HSEsol predicts that D8m Cr5Si3 has a magnetic moment of 0.05 Bohr magnetons per atom.
Experimentally, Eu1 Ge3 Ir1 (I4mm) has a saturation moment per atom of 1.4 μB (single crystal, in a saturating field, high-field magnetization). revPBE predicts that tetragonal Eu1 Ge3 Ir1 (space group No. 107) (remark: in its own antiferromagnetic order) has a magnetic moment of 0.00 Bohr magnetons per atom.
LDA gives spinel CdCr2O4 (space group Fd-3m) (remark: in its own antiferromagnetic order) a magnetic moment of 0.00 Bohr magnetons per atom.
optB86b-vdW predicts that Fe2GeO4 (space group Fd-3m) has a magnetic moment of 1.14 Bohr magnetons per atom.
Experimentally, Br3 Cr1 (R-3) has a saturation moment per atom of 0.75 μB (extrapolated to 0 K). r2SCANh gives rhombohedral Br3 Cr1 (space group No. 148) a magnetic moment of 0.75 Bohr magnetons per atom.
r²SCAN predicts that CdCl2-type CoCl2 (space group No. 166) has a magnetic moment of 1.00 Bohr magnetons per atom.
In the lab, NiFe2O4 (spinel, Fd-3m) shows a saturation moment per atom of 0.329 μB (low temperature). optB88-vdW predicts that inverse spinel NiFe2O4 (space group No. 74) has a magnetic moment of 0.28 Bohr magnetons per atom.
Experimentally, FeF2 (amorphous) has a saturation moment per atom of 1.3 μB (film, approximate; saturated at high field, below 21 K, magnetization). BLYP predicts that rutile FeF2 (remark: in its own antiferromagnetic order) has a magnetic moment of 0.00 Bohr magnetons per atom.
In the lab, EuS (Fm-3m) shows a saturation moment per atom of 3.44 μB (NaCl type, 0 K). rVV10 gives rock-salt EuS a magnetic moment of 3.47 Bohr magnetons per atom.
Measurements on GaV4S8 (F-43m) find a saturation moment per atom of 0.062 μB. MS2 predicts that lacunar spinel GaV4S8 (space group No. 216) has a magnetic moment of 0.54 Bohr magnetons per atom.
B3LYP predicts that hexagonal Ba1 Mn1 O3 (space group No. 186) (remark: in its own antiferromagnetic order) has a magnetic moment of 0.00 Bohr magnetons per atom.
r2SCANh gives B2 YRh (space group No. 221) a magnetic moment of 0.07 Bohr magnetons per atom.
HSE06+D3 predicts that perovskite DyFeO3 (remark: in its own antiferromagnetic order; 4f moments left out) has a magnetic moment of 0.00 Bohr magnetons per atom.
PBE+D3 gives zircon-type YbVO4 a magnetic moment of 0.17 Bohr magnetons per atom.
HSE06+D3 predicts that tetragonal Gd1 Rh2 Si2 (space group No. 139) (remark: in its own antiferromagnetic order) has a magnetic moment of 0.00 Bohr magnetons per atom.
PBE predicts that tetragonal Au2 Hf1 (space group No. 139) has a magnetic moment of 0.00 Bohr magnetons per atom.
vdW-DF-cx predicts that cubic Laves phase NbCr2 has a magnetic moment of 0.00 Bohr magnetons per atom.
r2SCANh gives L21-Ni2TiAl a magnetic moment of 0.15 Bohr magnetons per atom.
When Tb (P63/mmc) is measured, the saturation moment per atom is 9.34 μB (low-temperature saturation magnetization). optB88-vdW gives hcp Tb (space group P63/mmc) (remark: 4f moments left out) a magnetic moment of 0.00 Bohr magnetons per atom.
When Fe2O3 (R-3c) is measured, the saturation moment per atom is 0.002 μB (α (hematite), in a saturating field, along perpendicular to [111], weak ferromagnetic moment of canted antiferromagnet). optB88-vdW gives hematite (Fe2O3) (remark: in its own antiferromagnetic order) a magnetic moment of 0.00 Bohr magnetons per atom.
Measurements on GdNi (Cmcm) find a saturation moment per atom of 3.7 μB (bulk magnetization). PBE0 gives GdNi (space group Cmcm) a magnetic moment of 3.71 Bohr magnetons per atom.
In the lab, Sc3In (P63/mmc) shows a saturation moment per atom of 0.03 μB. PBE predicts that hexagonal Sc3In has a magnetic moment of 0.36 Bohr magnetons per atom.
vdW-DF2 predicts that rock-salt VN (space group Fm-3m) (remark: in its own antiferromagnetic order) has a magnetic moment of 0.00 Bohr magnetons per atom.
HSE06+D3 predicts that Y-211 (BaY2CuO5) (remark: in its own antiferromagnetic order) has a magnetic moment of 0.00 Bohr magnetons per atom.
optB88-vdW gives orthorhombic Al2 Fe3 Si4 (space group No. 63) a magnetic moment of 0.00 Bohr magnetons per atom.
r2SCAN0 gives orthorhombic Mn1 O4 S1 (space group No. 63) (remark: in its own antiferromagnetic order) a magnetic moment of 0.00 Bohr magnetons per atom.
rVV10 gives cubic Eu (space group No. 229) (remark: in its own antiferromagnetic order) a magnetic moment of 0.00 Bohr magnetons per atom.
PBE0 gives trigonal Ag1 Se2 Tl1 (space group No. 162) a magnetic moment of 0.00 Bohr magnetons per atom.
AM05 predicts that tetragonal Nb5Ge3 has a magnetic moment of 0.00 Bohr magnetons per atom.
PBE+D3 gives cubic Al2 Fe3 O12 Si3 (space group No. 230) (remark: D3 may have made this false) a magnetic moment of 0.20 Bohr magnetons per atom.
vdW-DF-cx predicts that HoRh (space group Pm-3m) (remark: 4f moments left out) has a magnetic moment of 0.00 Bohr magnetons per atom.
optB88-vdW predicts that ZnCr2O4 (space group Fd-3m) (remark: in its own antiferromagnetic order) has a magnetic moment of 0.00 Bohr magnetons per atom.